DFT results

| Formula | Symmetry | Case | Method | Remark | Result | experiment |
|---|---|---|---|---|---|---|
| MgCu4Sn-type MgYNi₄ | - | - | HSEsol | - | lowest optical-branch frequency at the BZ center (negative for an imaginary mode) 143.4 cm^-1 | - |
| β-cristobalite SiO2 | I-42d | - | non-SCC DFTB (tight binding) | - | atomic volume 14.1 Å^3/atom | SiO2 (P3221): volume = 12.55 Å³/atom (diffraction) |
| Mg₂ZnCd₂O₅ | No. 44 | - | r2SCAN | - | crystallographic density Dx 5.183 g/cm^3; mean NN distance 2.013 Å; cell length a 3.325 Å; cell length b 16.79 Å; c lattice constant 4.807 Å; average bond length from Zn to its 4 closest atoms 1.976 Å | - |
| HfPbO₄ | No. 119 | using the HfSnO₄ cell parameters | M11 | - | theoretical band gap Eg 8.18 eV | - |
| Ba4H4ICl3 | I4mm | - | PBEsol | - | lowest optical-branch frequency at the BZ center (negative for an imaginary mode) 61.97 cm^-1; ⟨ε∞⟩ 4.037; static refractive index n(0) averaged over directions 2.009; birefringence (ne − no) -0.018 | - |
| ordered Zr₀.₅Ti₀.₅C | No. 123 | - | r2SCAN | - | cell length a 3.217 Å; c lattice constant 4.529 Å; crystallographic density Dx 5.780 g/cm^3; mean NN distance 2.264 Å | - |
| InN (indium nitride) | - | - | GFN1-xTB (tight binding) | - | atomic volume 17.4 Å^3/atom | volume = 15.39 Å³/atom (diffraction) |
| MgHgS2 | P-4m2 | - | PBEsol | doubtful | lowest optical-branch frequency at the BZ center (negative for an imaginary mode) 58.18 cm^-1; ⟨ε∞⟩ 6.486; static refractive index n(0) averaged over directions 2.547 | - |
| La₈Se₃O | No. 8 | - | LDA | doubtful: it includes the strain energy of another functional's geometry | E_f -1.28 eV atom⁻¹ | - |
| Ti3ReNi2 | P4/mmm | +3% uniaxial strain along [100] | MACE-MPA-0 (machine-learned potential) | - | E_strain 6.141 meV atom⁻¹; uniaxial stress σ (positive in tension) 4.671 GPa | - |
| KLaS₂ (potassium lanthanum sulfide) | No. 166 | -1.5% [11̄00] uniaxial strain | PBEsol+D3 | - | theoretical band gap Eg 2.35 eV | KLaS2 (R-3m): band gap = 3.82 eV (doped, band edge in photoluminescence excitation) |
| Au₄PdIn | No. 12 | - | r²SCAN+SOC | - | atomic volume 17.4 Å^3/atom | - |
| BeCN2 | I-4m2 | +2% uniaxial strain along [001], other dimensions held | r2SCAN | - | lowest optical-branch frequency at the BZ center (negative for an imaginary mode) 360.3 cm^-1 | - |
| Ta₃W₂Ti | No. 123 | - | PBEsol | without LO-TO splitting | top zone-centre optical mode 226 cm^-1 | - |
| CdGa4Sb4Te | R3m | - | LDA | doubtful: it includes the strain energy of another functional's geometry | E_f -0.14 eV atom⁻¹ | - |
| Cd₄Zn₂Se₅Te | No. 156 | - | PET-OMat-S (machine-learned potential) | - | lowest optical-branch frequency at the BZ center (negative for an imaginary mode) 22.05 cm^-1 | - |
| cubic Laves phase TiCo₂ | - | applied [001]–[110] shear of +1.8% | r2SCAN | - | N(E) within ~0.2 eV of EF 1.339 states/eV per atom; E_strain 1.621 meV atom⁻¹; shear stress component 2.427 GPa | - |
| cubic perovskite barium metasilicate | - | - | B3PW91 | - | theoretical band gap Eg 3.47 eV | - |
| BeHgS₂ | No. 122 | - | PET-MAD-S 1.6+D3(BJ) (machine-learned potential) | - | atomic volume 18.9 Å^3/atom | - |
| kotulskite (palladium monotelluride) | No. 194 | -2.25% [0001] uniaxial strain | HSE06 | - | theoretical band gap Eg 0.00 eV | unstrained PdTe (P63/mmc): band gap = 0 eV (a metal, no gap) |
| Ca₂Zn₂AsS₂Cl | No. 44 | - | r²SCAN+D3(BJ)-ATM | doubtful: it includes the strain energy of another functional's geometry | E_f -1.38 eV atom⁻¹ | - |
| YAgAs | P63/mmc | - | r2SCAN | - | N(E) within ~0.2 eV of EF 0.568 states/eV per atom; ħω_p (directional average) 3.682 eV; bare in-plane plasma frequency ωp,ab 3.382 eV; free-carrier plasma energy in the c direction 4.218 eV; ⟨ρλ⟩ (orientational average) 16.59 10⁻¹⁶ Ω m²; in-plane ρ0 × λ (⊥ c) 21.78 10⁻¹⁶ Ω m² | - |
| BaAu2SnS2Se2 | C2 | - | r2SCAN | - | atomic volume 28.3 Å^3/atom | - |
| Sc₆Al₂NO | No. 225 | - | HSE06 | - | compression modulus 113 GPa | - |
| Sc2AuAl3 | Pmm2 | - | MACE-MPA-0 (machine-learned potential) | - | G_VRH 59.82 GPa; modulus of elasticity (Hill average) 146.3 GPa; ν (Hill average) 0.223; longitudinal sound velocity vl (polycrystalline) 5.540 km/s; transverse wave speed cT in a polycrystalline solid 3.308 km/s; elastic Debye temperature θD 411.2 K | - |
| CaPt₆B₂ | No. 191 | - | MS2 | - | N(E) within ~0.2 eV of EF 0.292 states/eV per atom | - |
| YbHgSn | P63mc | +2% biaxial strain in the (0001) plane, other dimensions held | PBEsol | - | theoretical band gap Eg 0.00 eV | - |
| LaCN₂I | No. 11 | - | r2SCAN | - | I-site bond length averaged over the 16 nearest neighbours 3.533 Å | - |
| ordered Al₀.₅Ga₀.₅Te | No. 8 | - | r²SCAN+rVV10 | doubtful: it includes the strain energy of another functional's geometry | ΔH_mix relative to GaTe (C2/m) and AlTe (C2/m) -12.47 meV atom⁻¹ | - |
| CaWO4 | I41/a | - | PET-OMAD-S (machine-learned potential) | - | compression modulus 82 GPa | bulk modulus = 78 GPa |
| BaSrCa₂O₂Te₂ | No. 156 | - | MACE-MPA-0 (machine-learned potential) | - | atomic volume 30.2 Å^3/atom | - |
| SnHf2S2Se4 | C2 | - | optB88-vdW | - | E_f -1.14 eV atom⁻¹ | - |